Simulation summary

trigonal Ga$_{4}$TeSe$_{3}$ (P3m1, No. 156), P = 2 GPa by PBE+D3(BJ) → m$_{e}$* 0.31 m_0
tetragonal MoW$_{2}$Ge$_{3}$Si$_{3}$ (I4mm, No. 107), -2% (001) biaxial strain by r²SCAN → out-of-plane strain normal to (001) 0.883 %
trigonal Al$_{5}$GaN$_{5}$P (P3m1, No. 156) by HSE03 → theoretical band gap 0.00 eV
trigonal PbZrS$_{4}$ (P3m1, No. 156) by rev-vdW-DF2 (remark: doubtful: the gap is so narrow that the bands may be inverted) → m$_{e}$* 0.60 m_0
MgBeSe2 (R-3m) by GGA-PBEsol (remark: without LO-TO splitting) → top zone-centre optical mode 423 cm⁻¹
Fe3N (P6322), +2% biaxial strain in the (11-20) plane by GGA-PBEsol (remark: doubtful) → energy difference ΔE with respect to the unstrained lattice 8.482 meV per atom
orthorhombic CuScSTe (Pmm2, No. 25) by r²SCAN → formation energy from the elements -1.10 eV atom⁻¹
SnWO5 (I4mm), at 12 GPa by GGA-PBE (remark: doubtful) → hole conductivity effective mass (directional harmonic mean) 1.548 m_0
trigonal AlGa$_{2}$PAs$_{2}$ (P3m1, No. 156), uniaxially strained by -1.2% along [0001] by GGA-PBE → lattice constant a 4.014 Å, lattice parameter c 9.682 Å, mass density 4.269 g/cc, mean nearest-neighbour distance 2.425 Å, shortest As nearest-neighbour distance 2.457 Å, d$_{max}$ from As to its first coordination shell 2.468 Å
cubic ZrO2 (Fm-3m) by vdW-DF-C09 → volume 10.9 Å3/atom; vs experiment: volume = 11.34 Å³/atom (diffraction)
Si5GeN8 (Pm), +3% uniaxial strain along [100], other dimensions held by PET-MAD-S 1.6 (machine-learned potential) → energy difference ΔE with respect to the unstrained lattice 10.77 meV per atom, uniaxial normal stress (compression negative) 10.74 GPa
W4Mo3 (Fmm2), -2% uniaxial strain along [010] by rSCAN → theoretical band gap 0.00 eV
rhombohedral GaBiO$_{3}$ (R$\bar{3}$c, No. 167) by SevenNet-0 (machine-learned potential) → volume 12.0 Å3/atom
monoclinic FeCdSSe (Cm, No. 8) by GGA-PBEsol → net spin moment 0.00 μB/atom
In2GaAl3N6 (Cm), +0.75% biaxial strain in the (001) plane by GGA-PBE → energy difference ΔE with respect to the unstrained lattice 1.242 meV per atom, average in-plane normal stress (+ tensile, − compressive) 2.203 GPa
orthorhombic NbTiO$_{4}$ (Cmmm, No. 65), uniaxial [100] strain of -2.25%, laterally clamped by GGA-PBEsol → mean nearest-neighbour distance 1.961 Å, shortest Nb nearest-neighbour distance 1.972 Å, d$_{max}$ from Nb to its first coordination shell 2.034 Å